Calculated properties

- Y2AgGaO5 (space group P31m): r²SCAN net magnetization 0.00 Bohr magnetons per atom
- Hf8In4N5(0001) slab (space group No. 164): r²SCAN H2O adsorption energy ΔE_ads in the molecular state from r2SCAN -0.33 eV
- Ag15Cd8ZnGe7BSe32 (space group P1), (01-1) surface: r²SCAN surface energy 0.28 J/m²
- cubic PTO (space group No. 221): r²SCAN ρ 8.26 g cm⁻³, formation energy with respect to competing phases 30 meV per atom, energy of cohesion 5.72 eV per atom [measured: PbTiO3 (P4mm): density = 7.9 g/cm³ (single crystal)]
- Ga2TeSe (space group P63mc): HSE06+D3 theoretical minimum direct band gap 1.13 eV, theoretical electronic band gap Eg with SOC included 0.96 eV, ρ 5.47 g cm⁻³, formation energy with respect to competing phases 33 meV per atom [measured: GaTe0.5Se0.5 (alloy, monoclinic, C2/m): band gap = 1.8 eV (nanostructure, photoluminescence)]
- Mg8Hg3ReTe12 (space group No. 1): r²SCAN+rVV10 ρ 5.18 g cm⁻³, formation energy with respect to competing phases 168 meV per atom, energy of cohesion 2.85 eV per atom
- Pt2Ga2Al (space group No. 156): r²SCAN+rVV10 shear elastic modulus 66 GPa, E-modulus 175 GPa
- NiHfS2 (space group No. 156), H in an interstitial position (H_i): the study of a defect (r²SCAN, against HSE06's band edges) defect formation energy at mid-gap under the most favorable growth conditions 1.58 eV
- CoNi7 (space group No. 11): r²SCAN net magnetization 0.88 Bohr magnetons per atom
- ScPt3 (space group No. 166): r²SCAN ρ 16.54 g cm⁻³, formation energy with respect to competing phases 36 meV per atom, energy of cohesion 6.35 eV per atom, density of states at the Fermi level 0.82 per eV per atom
- Pt2SbTe (space group Pmmn): r²SCAN net magnetization 0.00 Bohr magnetons per atom
- Ba2InN(1 5 0) slab (space group No. 63): r²SCAN+rVV10 work function 2.22 eV
- K2W3S4 (space group No. 221): r²SCAN ρ 6.33 g cm⁻³, formation energy with respect to competing phases 145 meV per atom, energy of cohesion 4.91 eV per atom, density of states at the Fermi level 0.28 per eV per atom
- CdBeSe2 (space group No. 33): r²SCAN ΔEf -0.83 eV per atom
- Cd3(BO3)N (space group R3m): r²SCAN bulk modulus K 116 GPa
- AgScSnSe2S2 (space group Imma): r²SCAN+rVV10 ρ 4.99 g cm⁻³, energy of cohesion 4.19 eV per atom
- Sr6Cd2As2Te5 (space group R-3m): r²SCAN+rVV10 theoretical band-gap energy 0.80 eV
- AgCu3O4(1 1 0) slab (space group No. 65): r²SCAN surface energy 0.66 J/m²
- Nb3S4(4 1 1) slab (space group No. 58): r²SCAN+rVV10 surface energy 1.50 J/m²
- PbYBi10OSe8(0 0 1) slab (space group No. 8): r²SCAN+rVV10 hydrogen adsorption energy E_ads using this trial's XC functional -0.82 eV
- anti-NiAs-type niobium mononitride(10-10) slab: r²SCAN work function 3.66 eV [measured: NbN (phase not stated): work function = 3.92 eV]
- Fe2Cr4O15 (space group No. 5): r²SCAN+U+rVV10 net magnetization 0.00 Bohr magnetons per atom
- CrMoO4 (space group C2/m): r²SCAN+U net magnetization 0.00 Bohr magnetons per atom
- NiCu6Ge(1 1 2) slab (space group No. 123): r²SCAN (remark: on (112), next to Ni) DFT-r2SCAN reaction barrier for H2 dissociation from the adsorbed molecular precursor 0.08 eV, ETS(H2 dissociation, r²SCAN) -0.53 eV